HfLaSbO₆ (P312, #149), +1% (11-20) biaxial strain by DFT-HSE06 -> volume 14.5 Å³/atom
PbPd₇ (Fm-3m, #225), 2 GPa by r2SCAN+SOC -> volume 15.7 Å³/atom
Al₃Ni₂Ru (P-3m1, #164), -0.75% (11-20) biaxial strain by DFT-r2SCAN -> volume 12.2 Å³/atom
InVO4 (Cmcm), at 10 GPa by PET-MAD-S 1.6+D3(BJ) (machine-learned potential) -> volume 12.0 Å³/atom [experiment: InVO4 (Cmcm) at ambient pressure: volume = 13.53 Å³/atom (diffraction)]
C₅H₈F₄N₂O (C2/c, #15), -0.75% (001) biaxial strain by rVV10 -> volume 8.6 Å³/atom [experiment: unstrained C5H8F4N2O (C2/c): volume = 9.04 Å³/atom (93 K, diffraction)]
SnGe₃SSe₃ (Cm, #8) by DFT-PBEsol -> volume 22.4 Å³/atom
ZnCd₃S₂Te₂ (P3m1, #156) by DFT-PBEsol -> volume 27.6 Å³/atom
ZnCu₂CdSc₄ (R-3m, #166), +1.5% (0001) biaxial strain by r2SCAN+D3(BJ)-ATM -> volume 18.7 Å³/atom
MgCd3ZnS3Se2 (Cm), Cm order with 42% unlike pairs by DFT-r2SCAN -> volume 24.8 Å³/atom
Au₅Pd₄ (I4/mmm, #139) by EAM (force field) -> volume 16.0 Å³/atom
IrPd3 (Pm-3m) by r2SCAN+rVV10 -> volume 14.6 Å³/atom
ZnIn₂SiO₄ (C2/m, #12), +3% (001) biaxial strain by DFT-PBEsol -> volume 12.6 Å³/atom